Calculated properties

Zr₆PtSb₂ (zirconium platinum antimonide) (space group #189), (213̄0) facet by r²SCAN => surface energy per unit area 1.71 J m⁻²
Th₃N₄ (thorium nitride) (space group #166) by HSE06 => computed bandgap energy 2.39 eV; vs experiment: band gap 1.7 eV
Ti6NbRh5 (space group Immm) by r²SCAN => computed bandgap energy 0.00 eV
SrGa₂Te₄ (strontium gallium telluride) (space group #66) by r²SCAN+rVV10 => formation energy -0.88 eV per atom
FeWO4 (space group P-1) by HSE06 => computed direct gap E_g^dir 2.62 eV, density 7.47 g/cm³, decomposition energy ΔE_d (compound minus competing phases) -69 meV per atom; vs experiment: FeWO4 (ferberite, P2/c): density 7.5 g/cm³ (natural mineral)
Ga₈As₇N (space group #216) by r²SCAN => G-modulus 47 GPa, E 117 GPa
LaMoO₄ (lanthanum molybdenum oxide) (space group #15), compare: mixture by LDA => LDA equilibrium volume 12.96 Å³ per atom, energy of formation ΔE_f (DFT-LDA) -2.945 eV per atom, highest LDA on-site magnetic moment 0.26 μ_B
Ba₂Ru₃O₁₀ (barium ruthenium oxide) (space group #12) by r²SCAN => computed bandgap energy 0.37 eV
Cd₃MnTe₄ (cadmium manganese telluride) (space group #25) by r²SCAN+rVV10 => compression modulus 43 GPa
senarmontite (Sb₂O₃) by r²SCAN+rVV10 => compression modulus 25 GPa; vs experiment: bulk modulus 20 GPa (powder, X-ray diffraction in a diamond anvil cell)
intermetallic GdZnSn(101̄3) surface (space group #194) by r²SCAN => surface energy per unit area 1.15 J m⁻²
Cu₃AsO₄ (space group #121) by r²SCAN => atomic volume 12.0 Å³ per atom
AgAlTeSe(101) surface (space group #24) by r²SCAN => surface energy per unit area 0.38 J m⁻²
BeZnSi2P4 (space group I-4) by AFQMC on cohesion (with the RPA's size correction) => AFQMC cohesive energy 3.98 eV per atom, correlation fraction of the cohesive energy (E_coh^corr/E_coh) 43 %
Cu6Al5 (space group Cm), (601) surface by r²SCAN => surface energy per unit area 0.93 J m⁻²
RbScS₂ (rubidium scandium sulfide) (space group #166) by r²SCAN => G-modulus 33 GPa, E 81 GPa